First-principles data

compound, space group, case, observed, method, remark, result
monoclinic AlInMgO₄, Cm, "neutral O vacancy (next to 1 Al, 1 In and 2 Mg), 28-atom cell", -, hybrid DFT (HSE06), -, calculated max. energy gap near E_F 2.696 eV; calculated energy of the lowest unoccupied state relative to the highest occupied state 2.696 eV
monoclinic Sn₂VS₄Se₂, C2/m, "2D slab, 1 layer", -, BEEF-vdW, doubtful: it includes the strain energy of another functional's geometry, enthalpy of formation -0.41 eV atom⁻¹
trigonal CrLiCs₂I₆, P-3m1, "Te at the I position, 1 in 18", -, N12, -, total magnetic moment per cell 9.998 μB; maximum local spin moment 2.915 μB
Ta4WMo, P4/mmm, -, -, hybrid DFT (HSE06), doubtful: it includes the strain energy of another functional's geometry, enthalpy of formation -0.13 eV atom⁻¹
orthorhombic IrScY, Pnma, -, -, r2SCAN+rVV10, doubtful: it includes the strain energy of another functional's geometry, enthalpy of formation -0.84 eV atom⁻¹
tetragonal BiAuPd₁₄, P4/mmm, "neutral Bi on the Pd site (site 5 of 5), 32-atom cell, from the pure elements", -, PET-OMat-S (machine-learned potential), -, E_form -0.69 eV
orthorhombic Lu₂ScLaS₆, Pmn2₁, -, -, hybrid DFT (HSE06), doubtful: it includes the strain energy of another functional's geometry, mixing enthalpy with respect to Pnma LaLuS₃ and Pnma ScLuS₃ 5.459 meV/atom
Ta5Nb3C2N2, P3m1, "neutral N vacancy (next to 6 Ta), 48-atom cell, from the pure elements", -, hybrid DFT (HSE06), doubtful: it includes the strain energy of another functional's geometry, E_form 3.30 eV
tetragonal Al₂Cu₉Ge, P4/mmm, "neutral Ge on the Cu site (site 2 of 4), 48-atom cell, from the pure elements", -, r2SCAN+D3(BJ), -, E_form 0.85 eV
Pd3AuSn, -, "(001) film, about 9 Å thick (on the ordered crystal's own axes), with In for the outermost Sn", -, hybrid DFT (HSE06), -, workfunction 4.82 eV
MgZnO2, Pmc21, "F substituting for O (next to 3 Mg and 1 Zn), 1 in 16", -, hybrid DFT (HSE06), doubtful: it includes the strain energy of another functional's geometry, substitution energy 0.84 eV
HfTaMn2, P4/mmm, "(110) surface, 8.7 Å film", -, DFT-PBEsol, -, calculated band gap 0.00 eV
hexagonal ZnTe, P6₃mc, "(10-10) face, 11.1 Å film", "ZnTe (zincblende, F-43m): electron affinity 3.53 eV", DFT (r2SCAN), -, E_vac − E_CBM 3.61 eV
trigonal Zn₅MgS₅Se, P3m1, -, -, HISS, -, calculated max. energy gap near E_F 3.183 eV; calculated energy of the lowest unoccupied state relative to the highest occupied state 3.183 eV
tetragonal Co₃Rh, P4/mmm, "(110) face, 3.6 Å film", -, PBEsol+SOC, -, workfunction 4.84 eV
MgSiO₃ post-perovskite, -, -, MgSiO3 (Pbca): volume 10.42 Å³/atom (diffraction), hybrid DFT (HSE06), -, V/N 8.1 Å^3/atom
monoclinic Nb₃Ca₂O₈, C2/m, "Bi at the Nb position (site 2 of 2), 1 in 6", -, r2SCAN+SOC, doubtful: it includes the strain energy of another functional's geometry, substitution energy 4.84 eV
hexagonal Au₂ScMgSi₂, P-6m2, -, -, DFT (r2SCAN), -, lattice parameter a 4.189 Å; c lattice constant 6.900 Å; density 8.223 g cm⁻³; average nearest-neighbor distance 2.596 Å; shortest interatomic distance d_min 2.489 Å
Co2B, I4/mcm, "Sc substituting for Co, 1 in 16", -, hybrid DFT (HSE06), doubtful: the cell isn't fully relaxed, substitution energy -0.88 eV
Ba2Se3, P-1, "(001) surface, 13.0 Å film", -, hybrid DFT (HSE06), -, surface energy γ 0.18 J m⁻²
monoclinic ZnCd₄STe₄, Cm, "Br at the Te position (site 2 of 4), 1 in 12", -, r2SCAN+SOC, doubtful: it includes the strain energy of another functional's geometry, substitution energy 0.50 eV
LaMnAl11, P-1, -, -, hybrid DFT (HSE06), -, DOS within ~0.4 eV of E_F 0.369 states/eV per atom
HfVS2Se2, -, "neutral V vacancy in a sheet, 36-atom cell", -, optPBE-vdW, doubtful, workfunction 5.85 eV
monoclinic BiCaS₂Cl, C2/m, "Sb at the Bi position, 1 in 6", -, DFT (r2SCAN), -, lattice parameter a 13.35 Å; unit cell dimension b 4.003 Å; c lattice constant 9.999 Å; average bond length at the dopant site (5 nearest neighbors) 2.764 Å; lattice volume change on a per-atom basis -0.144 %
tetragonal NbAlBa₂O₆, P4/mmm, "neutral O vacancy (next to 2 Al), 40-atom cell", -, r2SCAN-L, "doubtful: the moment doesn't fit the electron count, so bands are partly filled on this k-mesh", total magnetic moment per cell 0.889 μB; maximum local spin moment 0.176 μB
cubic AlLiCs₂Cl₆, Fm-3m, "Pb at the Al position, 1 in 4", -, mBEEF, -, total magnetic moment per cell 0.997 μB; maximum local spin moment 0.255 μB
VAu8, I4/mmm, "(001) surface, 4.0 Å film", -, DFT-PBEsol, not the ground state; doubtful, spin polarisation of the electronic states near the Fermi level 42.86 %
orthorhombic NiZrGe, Pnma, "(001) face, 7.3 Å film", -, hybrid DFT (HSE06), -, calculated band gap 0.00 eV
tetragonal Mn₂YbGe₂, I4/mmm, "(100) face, 7.8 Å film", -, PBEsol+SOC, -, surface energy γ 1.73 J m⁻²
Ti3Cu2, I4/mmm, "(101) surface, 12.0 Å film", -, EAM (force field), -, surface energy γ 1.65 J m⁻²
tetragonal ordered InAs₀.₈₇₅Sb₀.₁₂₅, I-42m, "Cd at the In position (next to 3 As and 1 Sb), 1 in 16", -, DFT (r2SCAN), -, lattice parameter a 6.142 Å; c lattice constant 24.78 Å; average bond length at the dopant site (4 nearest neighbors) 2.679 Å; lattice volume change on a per-atom basis -0.254 %
monoclinic Ni₂CoSe₄, C2/m, "(001) face, 5.3 Å film", -, HSEsol, doubtful: it includes the strain energy of another functional's geometry, surface energy γ 0.90 J m⁻²